DFT results

| crystal | space group | system | experiment | functional | remark | result |
|---|---|---|---|---|---|---|
| N3 Nb1 Ta1 V1 | P3m1, #156 | uniaxial strain ∥ [0001]: +3% | - | GGA-PBEsol | doubtful | density of states within about 0.2 eV of the Fermi level 0.088 states/eV per atom |
| Nb1 S2 Se2 Ta1 | P-6m2, #187 | in the unit cell of TaReS2Se2 | - | WC | - | density of states within about 0.2 eV of the Fermi level 0.848 states/eV per atom |
| double perovskite strontium copper tungstate | - | uniaxial strain ∥ [100]: +3% | unstrained Sr2CuWO6 (I4/m): volume 12.32 Å³/atom (diffraction) | SevenNet-0 (machine-learned potential) | - | volume 13 Å³ per atom |
| C2 Ge1 Si2 Sn1 | Imm2, #44 | uniaxial strain ∥ [010]: +0.5% | - | GGA-PBEsol | - | volume 15 Å³ per atom |
| palladium silicide | P63/mmc, #194 | - | - | r²SCAN | - | density of states within about 0.2 eV of the Fermi level 0.419 states/eV per atom |
| KCu4In6 | P-6m2 | - | - | r²SCAN | - | density 7.142 g/cm³; mean distance to the nearest neighbour 2.781 Å; lattice constant a 7.777 Å; lattice constant c 4.360 Å; mean distance from the Cu site to its first shell of neighbours 2.760 Å |
| Bi1 Fe2 O6 Ru1 | R3, #146 | at a pressure of 5 GPa | - | WC | not the ground state | density of states within about 0.2 eV of the Fermi level 0.574 states/eV per atom; spin polarisation near the Fermi level -77.84 %; largest spin moment on one atom 3.525 μB |
| Nd2MnO4 | Fmmm | on the lattice of Nd2CoO4 | - | r²SCAN | - | density of states within about 0.4 eV of the Fermi level 0.448 states/eV per atom |
| Ag6 Au1 In4 Ni1 | Cm, #8 | +1% isotropic strain within the (010) plane | - | GGA-PBEsol | - | volume 18 Å³ per atom |
| Zr3GeO8 | Amm2 | - | - | SCAN | - | mean electron effective mass 0.76 electron masses |
| Al1 Bi1 O6 Sc2 | R32, #155 | - | - | PW91 | - | hole mass (harmonic mean over directions) 4.081 m_e |
| C1 In2 O1 | R-3m, #166 | - | - | MACE-MPA-0 (machine-learned potential) | - | volume 14 Å³ per atom |
| tetragonal barium titanate | - | - | band gap 3.2 eV | B3PW91 | - | calculated band gap 3.5 eV |
| Hf2ZrS6 | R-3 | +2% biaxial strain in the (0001) plane | - | SevenNet-0+D3(BJ) (machine-learned potential) | - | energy relative to the unstrained cell 8.260 meV/atom; mean in-plane stress, positive in tension 3.018 GPa |
| O4 Ti1 V1 | Pmmm, #47 | -0.5% isotropic strain within the (001) plane | - | GGA-PBE | - | density of states within about 0.4 eV of the Fermi level 0.385 states/eV per atom; spin polarisation near the Fermi level 91.34 %; largest spin moment on one atom 1.030 μB; energy relative to the unstrained cell 1.045 meV/atom; mean in-plane stress, positive in tension -2.885 GPa |
| Ag1 Al6 Co3 Ir2 | P-3m1, #164 | - | - | PET-OMat-S (machine-learned potential) | - | bulk modulus 167 GPa |
| ZrNbSi2 | Pmmm | - | - | LAK | doubtful: it includes the strain energy of another functional's geometry | formation energy -0.3 eV per atom |
| NbGe2Sb | R3m | - | - | DFT-LDA | - | density of states within about 0.2 eV of the Fermi level 0.607 states/eV per atom; mean Fermi velocity 3.420 10⁵ m/s |
| Bi1 Pd2 Zn1 | Fm-3m, #225 | - | - | GGA-PBE | - | density of states within about 0.2 eV of the Fermi level 0.300 states/eV per atom; mean Fermi velocity 7.613 10⁵ m/s; elastic constant C11 119.8 GPa; elastic constant C12 94.38 GPa; elastic constant C44 -5.30 GPa |
| alpha-tungsten disilicide | - | -3.6% isotropic strain within the (001) plane | unstrained WSi2 (I4/mmm): volume 13.48 Å³/atom (diffraction) | PET-MAD-S 1.6 (machine-learned potential) | - | volume 13 Å³ per atom |
| C5 Si4 Ti1 | R3m, #160 | at a pressure of 6 GPa | - | DFT-LDA | - | lattice constant a 3.070 Å; lattice constant c 38.15 Å; density 3.524 g/cm³; mean distance to the nearest neighbour 1.873 Å; shortest distance from Ti to its first shell of neighbours 1.948 Å; longest distance from Ti to its first shell of neighbours 2.030 Å |
| PbAs2O6 | P-31m | - | - | GGA-PBE | - | elastic constant C33 138.4 GPa; elastic constant C44 40.11 GPa; Poisson's ratio (Hill average) 0.292; longitudinal speed of sound in a polycrystal 5.414 km/s; transverse speed of sound in a polycrystal 2.936 km/s; elastic Debye temperature 412.2 K |
| As | C2/m | - | As (R-3m): volume 21.52 Å³/atom (299 K, diffraction) | PBE+D3 | - | volume 20 Å³ per atom |
| Ru4Co | P-3m1 | on the lattice of Ru4Ir | - | GGA-PBE | - | mean distance to the nearest neighbour 2.654 Å; mean distance from the Co site to its 12 nearest neighbours 2.661 Å |
| Sr3NiVO7 | I4mm | - | - | r²SCAN | - | net magnetic moment 0.1 μB per atom |
| In1 Se4 Ta4 Te4 | F-43m, #216 | - | - | r²SCAN | - | density 8.042 g/cm³; mean distance to the nearest neighbour 2.608 Å; lattice constant a 11.12 Å; mean distance from the In site to its 4 nearest neighbours 2.702 Å |
| Au2 Cu1 Sn1 | F-43m, #216 | at a pressure of 1.5 GPa | - | DFT-LDA | - | density of states within about 0.2 eV of the Fermi level 0.254 states/eV per atom; mean Fermi velocity 9.750 10⁵ m/s |
| Co1 Fe1 Ni1 Pd1 | Pmmm, #47 | - | - | GGA-PBEsol | - | lattice constant a 3.559 Å; lattice constant b 3.582 Å; lattice constant c 3.692 Å; density 9.875 g/cm³; mean distance to the nearest neighbour 2.525 Å; shortest distance from Fe to its first shell of neighbours 2.525 Å |
| ordered MgS0.5Se0.5 | R-3m, #166 | - | - | MACE-MPA-0 (machine-learned potential) | - | bulk modulus 69 GPa |
| ordered Sn0.5Si0.5O2 | Cc, #9 | - | - | mBJ | - | calculated band gap 5.4 eV |
| As1 Nb4 P5 Ta2 | Cm, #8 | uniaxially strained by +1% along [001], zero transverse strain | - | GGA-PBE | - | energy relative to the unstrained cell 1.366 meV/atom; uniaxial stress, positive in tension 3.000 GPa |
| RuMo2 | P-3m1 | - | - | GGA-PBE | - | calculated band gap 0.0 eV |